Simulation summary

With PET-OMAD-S (machine-learned potential), we obtain for trigonal Sn3Si5C4Ge4 (#156) (at 2.5 GPa) an atomic volume of 17.0 Å^3/atom.
With r²SCAN, we obtain for monoclinic Ga5P3AsSb (#8) an atomic volume of 22.4 Å^3/atom.
Calculations on Li3Co3RuO8 (R-3m) with PBE+U yield an atomic volume of 9.2 Å^3/atom.
Calculations on PbSrF2I2 (R-3m) with PET-MAD-S 1.6+D3(BJ) (machine-learned potential) yield an atomic volume of 28.6 Å^3/atom.
Calculations on orthorhombic HfNbTi2O8 (#47) with GGA-PBEsol yield an atomic volume of 11.2 Å^3/atom.
Calculations on cubic Na3Bi with GGA-PBE yield an atomic volume of 28.4 Å^3/atom.
As measured, BaZrO3 (Pm-3m) has a volume of 14.73 Å³/atom (diffraction). Calculations on cubic BaZrO3 (#221) with r²SCAN yield an atomic volume of 14.9 Å^3/atom.
With GGA-PBE, we obtain for SnHf3Ge4 (P-43m) an atomic volume of 29.4 Å^3/atom.
Measurements on unstrained LiNbO3 (R-3c) find a volume of 10.29 Å³/atom (diffraction). With GGA-PBEsol, we obtain for paraelectric LiNbO3 (R-3c) (+3% biaxial strain in the (0001) plane) an atomic volume of 11.0 Å^3/atom.
With rigid-ion Morse (force field), we obtain for monoclinic ordered Ge0.5Si0.5O2 (#14) (+0.75% uniaxial strain along [001]) an atomic volume of 8.9 Å^3/atom.
With PET-MAD-S 1.6 (machine-learned potential), we obtain for orthorhombic AgCuIn2 (#25) an atomic volume of 19.1 Å^3/atom.
Calculations on monoclinic Sn3SeTe2 (#12) (+0.8% uniaxial strain along [010]) with r²SCAN yield an atomic volume of 30.7 Å^3/atom.
With GGA-PBE, we obtain for monoclinic Pb6SeS5 (#12) an atomic volume of 27.6 Å^3/atom.
Calculations on rhombohedral Ca2NCl (#166) (-2% uniaxial strain along [0001]) with PET-OMAD-S (machine-learned potential) yield an atomic volume of 18.2 Å^3/atom.
With r2SCAN+D3(BJ), we obtain for RbWO3 (Pm-3m) an atomic volume of 12.4 Å^3/atom.
With GGA-PBEsol, we obtain for In2NSb (R3m) (+0.75% uniaxial strain along [11-20]) an atomic volume of 23.6 Å^3/atom.